First-principles data

Zn₂Cd₃MgO₆ (Cm, no. 8), neutral Cd_Zn defect (site 1 of 2), 24-atom cell by RS-DDH => calculated widest gap near the Fermi level 2.126 eV, calculated gap between filled and empty levels 2.126 eV
CuInGa4Se8 (P-42m) by HSE => calculated widest gap near the Fermi level 1.344 eV, calculated gap between filled and empty levels 1.344 eV
HfRb₂ClBr₅ (I4mm, no. 107), Se_Br defect (5-fold site), 1 in 20 by r2SCAN+rVV10 (remark: doubtful) => calculated widest gap near the Fermi level 1.831 eV
chalcopyrite GaCuS₂ (I4̄2d, no. 122), Se_Ga defect, 25% Se by PBEsol+U => calculated widest gap near the Fermi level 0.727 eV, calculated gap between filled and empty levels 0.000 eV [observed: undoped GaCuS2 (I-42d): band gap = 2.5 eV (10 K, free-exciton photoluminescence)]
HgCd₃Se₂Te₂ (Cmm2, no. 35), Bi_Se defect, 1 in 8 by HSE => calculated widest gap near the Fermi level 0.277 eV, calculated gap between filled and empty levels 0.000 eV
SnSb4Se7 (P-3m1), Ge substituting for Sn, 1 in 4 by PBE0 (remark: doubtful) => calculated widest gap near the Fermi level 0.894 eV, calculated gap between filled and empty levels 0.894 eV
ScInW2O8 (P-3m1), Mo substituting for W, 8.33% Mo by HSE => calculated widest gap near the Fermi level 4.697 eV, calculated gap between filled and empty levels 4.697 eV
AlB₄N₅ (I4̄, no. 82), neutral Oᵢ defect, 30-atom cell by GW (G₀W₀@r2SCAN) => calculated widest gap near the Fermi level 5.649 eV, calculated gap between filled and empty levels 5.649 eV
LaAt₃, isolated sheet by HSE => calculated widest gap near the Fermi level 2.691 eV, calculated gap between filled and empty levels 2.691 eV
Cd₅Mg₃Te₈ (Pm, no. 6), neutral Va_Mg defect (site 1 of 3), 32-atom cell by DSH => calculated widest gap near the Fermi level 1.399 eV, net spin moment of the cell 2 μB, largest spin moment on one atom 0.375 μB
O1-NiO₂ (P3̄m1, no. 164), Hf_Ni defect, 1 in 9 by GW (G₀W₀@HSE06) => calculated widest gap near the Fermi level 2.725 eV, calculated gap between filled and empty levels 2.725 eV
SnSr₂O₄ (P4₂/ncm, no. 138), Mn_Sn defect, 1 in 4 by RS-DDH => calculated widest gap near the Fermi level 3.888 eV, calculated gap between filled and empty levels 3.888 eV, net spin moment of the cell 3 μB, largest spin moment on one atom 2.943 μB [observed: undoped SnSr2O4 (Cmce): optical gap = 4.6 eV (roughly, at an unstated temperature, by optical absorption)]
Pb₂K₂Ge₂O₇ (P3̄, no. 147), Cs_K defect, 1 in 6 by LMBJ => calculated widest gap near the Fermi level 4.141 eV, calculated gap between filled and empty levels 4.141 eV
AlGa₅P₄Sb₂ (Pmm2, no. 25), Si_Sb defect, 1 in 8 by HSE => calculated widest gap near the Fermi level 0.807 eV, calculated gap between filled and empty levels 0.000 eV
Ga₂In₂ScN₅ (Cm, no. 8) by HSE => calculated widest gap near the Fermi level 2.172 eV, calculated gap between filled and empty levels 2.172 eV
MoLiRbO₄ (Cc, no. 9), Pd_Li defect, 1 in 4 by DD-PBE0 (remark: doubtful) => calculated widest gap near the Fermi level 5.218 eV
Ga₂Si₂O₇ (C2/m, no. 12), neutral Hᵢ defect, 33-atom cell by rev-vdW-DF2 => calculated widest gap near the Fermi level 3.275 eV, calculated gap between filled and empty levels 0.000 eV
cubic TiSrO₃ (Pm3̄m, no. 221), Zr_Sr defect, 25% Zr by M06-SX (remark: doubtful: the cells may differ in a second way, such as a distortion that only some of them made, so their differences needn't come from the stated change) => calculated widest gap near the Fermi level 3.055 eV, calculated gap between filled and empty levels 0.671 eV, net spin moment of the cell 2 μB, largest spin moment on one atom 0.761 μB [observed: undoped TiSrO3 (Pm-3m): band gap = 3.2 eV (298 K)]
Sn₂Pb₄S₃Se₃ (P1, no. 1), Ge_Pb defect (site 4 of 4), 1 in 8 by HSE => calculated widest gap near the Fermi level 0.426 eV, calculated gap between filled and empty levels 0.426 eV
SnGaF5 (C2/c), Bi substituting for Sn, 16.7% Bi by GGA-PBEsol => calculated widest gap near the Fermi level 3.120 eV, calculated gap between filled and empty levels 0.000 eV
HfBaS₃ (Cmmm, no. 65), Se_S defect (6-fold site), 1 in 18 by HSE => calculated widest gap near the Fermi level 1.631 eV, calculated gap between filled and empty levels 1.631 eV
AcZn2PN4 (I-42m) by r2SCAN+D4 => calculated widest gap near the Fermi level 1.892 eV, calculated gap between filled and empty levels 1.892 eV
AgF (P6₃/mmc, no. 194) by AK13 => calculated widest gap near the Fermi level 1.180 eV, calculated gap between filled and empty levels 1.180 eV [observed: AgF (rocksalt, Fm-3m): band gap = 2.8 eV (indirect)]
Cu2HgSiS4 (Pmn21), Ca substituting for Cu, 1 in 8 by HSE => calculated widest gap near the Fermi level 1.328 eV, calculated gap between filled and empty levels 0.000 eV
Pb₆S₅Se (Pmmm, no. 47) by r2SCAN+rVV10 => calculated widest gap near the Fermi level 0.616 eV, calculated gap between filled and empty levels 0.616 eV
zinc-blende BP (F-43m) by HSE => calculated widest gap near the Fermi level 2.013 eV, calculated gap between filled and empty levels 2.013 eV [observed: band gap = 2.0 eV (adamantine, 300 K)]
Sb₂Se₂Te (R3m, no. 160), Zr_Sb defect (next to 6 Se), 1 in 14 by HSE => calculated widest gap near the Fermi level 0.750 eV, calculated gap between filled and empty levels 0.000 eV
SnSi7C8 (Pmm2), Ge substituting for Si (site 5 of 5), 7.14% Ge by HSE => calculated widest gap near the Fermi level 1.865 eV, calculated gap between filled and empty levels 1.865 eV
fergusonite NbLaO₄ (C2/c, no. 15), Fe_Nb defect, 1 in 4 by HSE (remark: doubtful) => calculated widest gap near the Fermi level 2.275 eV [observed: undoped NbLaO4 (monoclinic fergusonite, C2/c): band gap = 4.35 eV (powder, UV-vis diffuse reflectance)]
Zn₂Mg₂STe₃ (Pm, no. 6) by HSE => calculated widest gap near the Fermi level 2.343 eV, calculated gap between filled and empty levels 2.343 eV
In₂CdO₄ (I4₁/amd, no. 141) by DD-PBE0 => calculated widest gap near the Fermi level 3.028 eV, calculated gap between filled and empty levels 3.028 eV
NaC₂O₂ (P2₁/c, no. 14), N_O defect (4-fold site), 12.5% N by HSE => calculated widest gap near the Fermi level 1.849 eV, calculated gap between filled and empty levels 1.849 eV, net spin moment of the cell 1 μB, largest spin moment on one atom 0.333 μB